Task: estimate the HISS result for a neutral F vacancy (4-fold site) in Rb2KMnF6 [I4/m] (30-atom cell).
Answer: calculated E_LUMO − E_HOMO 3.231 eV, cell spin magnetic moment 13 Bohr magnetons and maximum site-projected spin moment 4.332 Bohr magnetons

Q: What does DFT-r2SCAN give for AuCu2Zn [I-4m2]?
A: The V/N is 14 Å³/atom.

Task: estimate the vdW-DF-C09 result for Ba replacing Sr (BaSr) in SrMg11Pt [C2/m] (1 in 4) (remark: doubtful: it includes the strain energy of another functional's geometry).
Answer: substitution energy -0.1 eV

Q: What does DFT (LDA) give for a (100)-oriented surface of Ag3AsSe4 [Pmn21] (15.9 Å film)?
A: The valence band maximum below the vacuum level is 5.3 eV.

Q: What does DFT-r2SCAN give for Sr2CaAg6 [P6/mmm]?
A: The formation energy is -0.3 eV per atom.

Task: estimate the DFT-HSE06 result for Cu4Te2S [P21/m].
Answer: N(E) within ~0.4 eV of E_F 0.364 states/eV per atom

Q: What does DFT-HSE06 give for a (100)-oriented surface of Y2Cu2Ga [Immm] (4.1 Å film) (remark: doubtful: it includes the strain energy of another functional's geometry)?
A: The surface energy per unit area is 1.3 J m-2.

Task: estimate the DFT-HSE06 result for CuIn2Sn2 [C2/c].
Answer: calculated energy band gap 0.0 eV

Q: What does SCAN+rVV10 give for O substituting for N (site 3 of 3) in Ga2NAs [Pm] (1 in 6) (remark: doubtful: it includes the strain energy of another functional's geometry)?
A: The substitution energy is -2.7 eV.

Q: What does MS-PBEl give for a (110)-oriented surface of CrRh2 [I4/mmm] (9.4 Å film)?
A: The N(E) within ~0.2 eV of E_F is 1.072 states/eV per atom.

Task: estimate the DFT-r2SCAN result for a neutral Cu-on-Y antisite (14-fold site) in Y6CuBi2 [P31m] (27-atom cell, from the pure elements).
Answer: E_form 1.1 eV

Measurements on WS2 (R3m) find a volume of 17.74 Å³/atom (diffraction).
Task: estimate the MACE-MPA-0+D3(BJ) (machine-learned potential) result for 3R-tungsten disulfide.
Answer: V/N 18 Å³/atom

Q: What does DFT-HSE06 give for Zr2TiMoC4 [P-1]?
A: The N(E) within ~0.4 eV of E_F is 0.263 states/eV per atom.

Task: estimate the r2SCAN+D3(BJ) result for a neutral Sn vacancy in CdSnS2 [P4/mmm] (32-atom cell).
Answer: average outward relaxation of the first-neighbor shell around the defect 0.030 Å and largest displacement magnitude among host-lattice atoms 0.089 Å

Task: estimate the DFT-PBEsol result for Ga3Al2As4Sb [Cm].
Answer: CBM effective mass 0.05 m0

Q: What does DFT-PBEsol give for I substituting for Br in Fr2ScTlBr6 [Fm-3m] (1 in 24)?
A: The substitution energy is 0.6 eV.

Q: What does MACE-MPA-0 (machine-learned potential) give for TaMo3CN [Imm2] (remark: without LO-TO splitting)?
A: The highest phonon wavenumber at q = 0 (without LO–TO splitting) is 448 cm^-1.

Task: estimate the DFT-PBEsol result for Se substituting for As (site 2 of 2) in Nb4AsP3 [Pm] (1 in 4).
Answer: substitution energy -0.3 eV

Q: What does DFT-PBEsol give for Zr replacing Ti (ZrTi) (site 2 of 2) in Ti8GaC4 [I4/m] (12.5% Zr)?
A: The N(E) within ~0.4 eV of E_F is 0.603 states/eV per atom.

Task: estimate the HSE12s+SOC result for a (110)-oriented surface of Ga2AsBi [I-42d] (19.1 Å film).
Answer: calculated E_g (direct) 0.448 eV

Task: estimate the DFT-PBEsol result for Zn replacing Sn (ZnSn) in hexagonal Mn3Sn (1 in 6).
Answer: N(E) within ~0.4 eV of E_F 1.332 states/eV per atom, spin polarisation in the vicinity of the Fermi level 35.89 %, cell spin magnetic moment 28.16 Bohr magnetons and maximum site-projected spin moment 1.681 Bohr magnetons

Task: estimate the rMS-RPBEl result for a (001) thin film of CrAl12 (about 8 Å thick).
Answer: calculated energy band gap 0.0 eV

Q: What does DFT-r2SCAN give for Sr replacing Ba (SrBa) in BaPd5 [P6/mmm] (1 in 6)?
A: The unit cell dimension a is 5.518 Å, the c-axis lattice parameter is 4.368 Å, the average of the 18 shortest interatomic distances from the doping site is 3.384 Å and the relative change in volume per atom is -0.650 %.

Task: estimate the DFT (LDA) result for Cu2In2SiGeSe8 [C2].
Answer: CBM effective mass 0.12 m0